Computed values

| Formula | Symmetry | System | Method | Remark | Result | measured |
|---|---|---|---|---|---|---|
| PtAu$_{2}$Cu$_{4}$ | I4/mmm | neutral point defect Cu$_\text{Au}$, relative to the pure elements, supercell of 28 atoms | PBEsol | - | formation energy E$_{f}$ 0.32 eV | - |
| V$_{5}$Pt$_{4}$Pd | P4/mmm | point defect Au$_\text{Pt}$ (site 2 of 2), 12.5% Au doping | BEEF-vdW | - | mean density of states in a window of roughly ±0.4 eV centred on E$_{F}$ 1.016 states/eV per atom | - |
| ε-In$_{2}$S$_{3}$ | - | point defect Ni$_\text{In}$, substitution level 1/12 | r²SCAN | - | M$_{tot}$ per cell 1 Bohr magnetons; maximum spin magnetic moment on a single atom 0.995 Bohr magnetons | - |
| Pd5SnTe2 | I4/mmm | sheet, 2 layers | HSE06+D3(BJ) | doubtful | vacuum work function 4.59 eV | - |
| Sn$_{2}$HgBi$_{2}$(100) surface | P$\bar{1}$ | 4.4 Å slab | PBEsol | doubtful | mean density of states in a window of roughly ±0.2 eV centred on E$_{F}$ 0.609 states/eV per atom | - |
| Au$_{4}$In | C2/m | neutral point defect Au$_\text{In}$, 30-atom simulation cell | PBEsol | - | mean density of states in a window of roughly ±0.4 eV centred on E$_{F}$ 0.319 states/eV per atom | - |
| CaNiN | P4$_{2}$/mmc | point defect Pd$_\text{Ni}$, 25% Pd doping | PBEsol | - | mean density of states in a window of roughly ±0.4 eV centred on E$_{F}$ 0.473 states/eV per atom | - |
| FeIr$_{3}$Ga$_{2}$(101) surface | P4/mmm | 11.4 Å slab | PBEsol | - | magnetic moment 0.62 Bohr magnetons per atom | - |
| rutile SnO$_{2}$ | P4$_{2}$/mnm | - | r²SCAN0 | - | calculated VBM–CBM gap 4.12 eV | band gap = 3.5 eV (n-type electrode) |
| Co$_{5}$NiS$_{8}$ | F$\bar{4}$3m | point defect Cu$_\text{Ni}$, substitution level 1/4 | HSE06 | doubtful: the cells may be in different spin or electronic states, so their differences needn't come from the stated change | mean density of states in a window of roughly ±0.4 eV centred on E$_{F}$ 0.336 states/eV per atom | - |
| TaRhAl2 | P4/mmm | (110) surface, 12.4 Å film | r²SCAN+SOC | - | calculated VBM–CBM gap 0.00 eV | - |
| CaAu$_{5}$ | P6/mmm | point defect Ni$_\text{Au}$ (8-fold site), substitution level 1/30 | HSE06 | - | mean density of states in a window of roughly ±0.4 eV centred on E$_{F}$ 0.284 states/eV per atom | - |
| MnNi$_{3}$(0001) surface | R$\bar{3}$m | 10.1 Å slab | PBEsol | - | average nearest-neighbor distance 2.448 Å; film thickness (nucleus to nucleus) 8.080 Å; closest atom–atom distance 2.432 Å | - |
| TbScGe | - | (001) film, about 8 Å thick, with Lu for the outermost Tb | HSE06 | - | calculated VBM–CBM gap 0.00 eV | - |
| PbO | P4/nmm | Ta substituting for Pb, 12.5% Ta | HSE06 | doubtful | calculated largest spacing between adjacent energy levels near the Fermi level 0.842 eV | undoped PbO (tetragonal alpha-PbO (litharge), P4/nmm): band gap = 1.8 eV (single crystal, reflectivity) |
| ZrNi$_{4}$Cu | F$\bar{4}$3m | point defect Pd$_\text{Ni}$, substitution level 1/16 | HSE06 | - | mean density of states in a window of roughly ±0.4 eV centred on E$_{F}$ 0.400 states/eV per atom | - |